Crystal & Space group & System & Method & Remark & Result & expt. \\
\hline
GaInN2 & P3m1, no. 156 & (0001) in-plane biaxial strain of -1% & HSE06@PBE & - & computed smallest direct gap 1.351 eV & In0.5Ga0.5N (alloy, wurtzite, P63mc): band gap = 1.75 eV (film, 295 K, optical absorption) \\
alpha-Si3N4 & - & under +4.5% shear between [1-100] and [0001] & HSE06@PBE & - & computed band gap 5.98 eV & unstrained Si3N4 (P31c): optical gap = 5.6 eV (powder, diffuse reflectance edge) \\
CrFeB2 & I41md & +2% uniaxial strain along [110] & PBE & - & net magnetic moment 0.49 μB/atom & - \\
Ga2AlAs3 & C222 & - & GFN1-xTB (tight binding) & - & volume 23.2 Å³/atom & - \\
MoSeTe & P-6m2, no. 187 & - & optB88-vdW & - & formation energy -0.42 eV/atom & - \\
Ir4GeSi & P-6m2 & at 2.5 GPa & PBEsol & - & lattice constant a 4.187 Å; lattice constant c 5.449 Å; density 17.46 g/cm³; mean distance to the nearest neighbour 2.505 Å; mean distance from the Ir site to its first shell of neighbours 2.706 Å & - \\
NiMnVSi & F-43m, no. 216 & external pressure of 16 GPa & PBE & - & density 7.343 g/cm³; mean distance to the nearest neighbour 2.419 Å; mean distance from the Mn site to its 10 nearest neighbours 2.493 Å & - \\
PNbS5 & Pm, no. 6 & - & PET-MAD-S 1.6 (machine-learned potential) & doubtful: it relaxed to a cell whose proportions differ from the given one's by over 8%; without LO-TO splitting & highest zone-center phonon frequency 633 cm-1 & - \\
Cs2PdF6 & Fm-3m & - & PBEsol & - & density 4.491 g/cm³; mean distance to the nearest neighbour 2.207 Å; lattice constant a 8.959 Å; mean distance from the Cs site to its 12 nearest neighbours 3.183 Å & a = 9 Å (cubic, X-ray powder diffraction) \\
PbGeAs2 & R3m, no. 160 & - & PBE+D3(BJ) & - & volume 30.0 Å³/atom & - \\
Ga6InSb7 & R3m, no. 160 & -2% strain applied along the [11-20] axis & r2SCAN & - & volume 29.4 Å³/atom & - \\
Ni2Au & Immm, no. 71 & - & PBE & - & density of states within about 0.2 eV of the Fermi level 1.570 states/eV per atom; mean Fermi velocity 2.295 10⁵ m/s; spin polarisation near the Fermi level -74.22 %; largest spin moment on one atom 0.519 μB & - \\
KNaH2O2 & Pm & on the lattice of RbNaH2O2 & PBEsol & - & computed band gap 2.60 eV & - \\
Bi2NdLa & R-3m, no. 166 & (0001) in-plane biaxial strain of +1.5% & PBE & - & lattice constant a 4.733 Å; lattice constant c 22.70 Å; density 7.929 g/cm³; mean distance to the nearest neighbour 3.317 Å; shortest distance from La to its first shell of neighbours 3.337 Å; longest distance from La to its first shell of neighbours 3.337 Å & - \\
Ga13Ge2 & R-3m & - & PET-OMAD-S (machine-learned potential) & - & volume 23.3 Å³/atom & - \\
VTiO4 & P21/m, no. 11 & - & MACE-MPA-0+D3(BJ) (machine-learned potential) & - & shear modulus (Hill average) 15.04 GPa; Young's modulus (Hill average) 41.78 GPa & - \\